Computed values

| compound | space group | system | theory | remark | result | experiment |
|---|---|---|---|---|---|---|
| bcc indium | - | - | PBEsol | - | cell length a 3.722 Å; D_calc 7.394 g cm⁻³; mean nearest-neighbour distance 3.224 Å; shortest interatomic contact 3.224 Å | In (face-centred tetragonal, I4/mmm): density = 7.3 g/cm³ (293.2 K) |
| cubic sodium molybdate | - | - | vdW-DF | - | calculated largest energy gap near the Fermi level 4.389 eV; calculated E_LUMO − E_HOMO 4.389 eV | optical gap = 4.57 eV (absorption edge from [F(R)hv]^2 plot, UV-Vis diffuse reflectance) |
| Mg2SSe | P-4m2 | - | PBE+D3(BJ) | - | volume 24.0 Å³ per atom | - |
| NiPtCoFe | P4mm | - | LDA | doubtful | magnetization M 1.32 Bohr magnetons per atom | NiPtCoFe (alloy, Fm-3m): saturation moment per atom = 1.452 μB (50 K, isothermal magnetization) |
| NiClI | R3m | - | revPBE | doubtful: the gap is so narrow that the bands may be crossed or inverted | calculated band gap Eg 0.06 eV | - |
| silicon (Si) | - | - | PBEsol | - | bulk modulus K 94 GPa | bulk modulus = 99 GPa (diamond) |
| PbIn | R-3m | - | PET-MAD-S 1.6 (machine-learned potential) | - | volume 28.8 Å³ per atom | - |
| Al5Ni(1 0 0) surface | C2/m | 20.0 Å thick | PBE | - | surface energy σ 0.76 J m-2 | - |
| YAlO3 | P3m1 | - | PBEsol | - | me* 0.38 m₀ | - |
| Si9Ge3N16 | P1 | - | HSE06@PBE | - | calculated largest energy gap near the Fermi level 5.468 eV; calculated E_LUMO − E_HOMO 5.468 eV | - |
| Co4Fe3 | I4mm | - | r²SCAN | doubtful: it includes the strain energy of another functional's geometry | formation energy from the elements -0.13 eV/atom | - |
| SiTiN2 | R-3m | Mn_Ti center, 1 out of 7 | PBE | - | substitutional energy 2.37 eV | - |